Computed values

Calculations on RhLaGe3(100) surface (space group No. 107) (4.4 Å film) with MS2 yield an electron work function of 4.22 eV.

With PBEsol, we obtain for the (010) surface of Ge2SSe (space group Cm) (3.8 Å film) a calculated E_gap of 0.98 eV. Measurements on bulk Ge2SSe (alloy, Pnma) find a band gap of 1.38 eV (polarised absorption and photoreflectance).

With PBE, we obtain for an ultrathin sheet of ordered MoSe0.5S1.5 (remark: doubtful) an electron affinity χ of 3.74 eV.

Calculations on Mg2Cd4S3Se3 (space group No. 164) with PBE (remark: doubtful) yield a DOS within ~0.4 eV of E_F of 0.081 states/eV per atom.

With r²SCAN, we obtain for HgCd2S2Se (space group No. 8) a unit cell dimension a of 14.02 Å, a b-axis length of 4.232 Å, a lattice constant c of 5.968 Å, a mass density of 5.892 g/cm³, a nearest-neighbor distance averaged over all atoms of 2.565 Å and a lattice angle β of the conventional cell of 115.2 °.

Calculations on an ultrathin sheet of ordered FeS0.5Te0.5 (space group No. 11) (1 layer) with WC (remark: doubtful) yield an electron work function of 4.49 eV.

With PBE0, we obtain for the point defect Sc(Al) in BAlP2 (space group No. 156) (1 in 9) a calculated widest band gap in the vicinity of the Fermi level of 1.767 eV and a calculated energy gap between occupied and unoccupied states of 1.767 eV.

With LDA, we obtain for a (001)-oriented surface of CaMoO4 (calcium molybdate) (space group No. 88) (11.1 Å film) an electron affinity χ of 4.34 eV.

With PET-OMat-S (machine-learned potential), we obtain for Cu5PtCo (space group No. 8) a ΔH_f of 0.02 eV/atom.

With PBE, we obtain for Si2CGe (space group No. 156) a unit cell dimension a of 3.464 Å and a lattice constant c of 17.81 Å.

Calculations on the point defect In(Cd) in zinc blende cadmium selenide (space group No. 216) (1 in 16) with PET-OMat-S (machine-learned potential) yield an energy of substitution of 0.32 eV.

With WC, we obtain for Ti2ZrHfS8 (space group No. 3) a cell volume per atom of 20.0 A^3/atom.

Calculations on the neutral point defect Va(Sb) in cubic boron antimonide (32-atom cell, B-rich) with PBE+D3(BJ) (remark: doubtful: it includes the strain energy of another functional's geometry) yield a formation energy E_f of 6.46 eV.

With PBE0@PBE, we obtain for 3C-silicon carbide(110) surface (space group No. 216) (7.7 Å film, hydrogen-capped) an ionization potential (IP) of 6.07 eV.

Calculations on ordered ZnS0.5Se0.5 (space group No. 8) with LDA (remark: doubtful: it includes the strain energy of another functional's geometry) yield a ΔH_f of -0.72 eV/atom.

With PBE, we obtain for TaTiCN(11-20) surface (space group No. 160) (7.7 Å film) a calculated E_gap of 0.00 eV.

Calculations on NaLaHfZrO6 (space group Cm) with LDA yield a calculated E_gap of 3.92 eV.

Calculations on the point defect Pb(Na) in Na2KBN2 (space group No. 139) (1 in 10) with LDA (remark: doubtful: it includes the strain energy of another functional's geometry) yield an energy of substitution of 3.02 eV.

Calculations on the neutral point defect Va(O) (4-fold site) in polar orthorhombic hafnium oxide (space group No. 29) (24-atom cell, O-rich) with PBEsol (remark: doubtful) yield a formation energy E_f of 6.38 eV.

With PBEsol, we obtain for YSc2N3(10-10) surface (space group No. 164) (11.3 Å film) a DOS within ~0.2 eV of E_F of 0.299 states/eV per atom.

Calculations on Mg2CdZnS2O2 (space group Pm) with WC (remark: doubtful) yield an orientationally averaged effective hole mass (harmonic average) of 0.578 m_0.

With PBE, we obtain for the point defect Hg(In) in FeMnIn2O6 (space group No. 187) (1 in 6) (remark: not the ground state) a DOS within ~0.4 eV of E_F of 0.318 states/eV per atom, a spin polarization near E_F of 1.78 %, a total magnetic moment per cell of 23.62 Bohr magnetons and a maximum local spin moment of 3.090 Bohr magnetons.

With PBEsol, we obtain for a (110) surface slab of FeTi (about 8 Å thick, with Co for the outermost Fe) an electron work function of 4.43 eV.

Calculations on the (001) surface of Co (space group Fm-3m) (8.7 Å film) with PBEsol yield a surface energy per unit area of 2.96 J/m^2. Measurements on Co (Fm-3m) find a mean surface energy of 2.282 J/m² (high temperature, near melting point).

With PBEsol, we obtain for KPtS6I (space group P312) a unit cell dimension a of 6.164 Å, a lattice constant c of 7.381 Å, a mass density of 3.785 g/cm³, a nearest-neighbor distance averaged over all atoms of 2.459 Å and a minimum atomic pair distance r_min of 2.347 Å.

With LDA, we obtain for WC-type niobium nitride a DOS within ~0.2 eV of E_F of 0.122 states/eV per atom.

With PBEsol, we obtain for the point defect F(O) in rutile-type ruthenium dioxide (6.25% F) a DOS within ~0.4 eV of E_F of 0.619 states/eV per atom.

With PBE+D4, we obtain for the point defect Bi(Te) in In4TeSeS2 (space group No. 156) (under -1.5% of biaxial strain in the (0001) plane (on the ordered crystal's own axes), 1 in 4) (remark: doubtful: the moment doesn't fit the electron count, so bands are partly filled on this k-mesh) a total magnetic moment per cell of 0.648 Bohr magnetons and a maximum local spin moment of 0.345 Bohr magnetons.

With PBE, we obtain for the neutral point defect Li(i) in SiO2 (silica) (space group No. 33) (24-atom cell) a greatest distance moved by any host atom of 0.237 Å.

Calculations on AlInGa2O6 (space group No. 8) with MACE-MPA-0 (machine-learned potential) yield a ΔH_f of -2.20 eV/atom.

With GFN1-xTB (tight binding), we obtain for the point defect In(Si) (site 3 of 4) in ordered Si3.5Ge0.5C3 (space group No. 44) (7.14% In) (remark: doubtful: the k-mesh, or the interpolation on it, may be too coarse) a DOS within ~0.4 eV of E_F of 0.055 states/eV per atom.

With r²SCAN, we obtain for the neutral point defect Va(Ti) in TiTa3C4 (space group No. 65) (32-atom cell, from the pure elements) a formation energy E_f of 5.10 eV.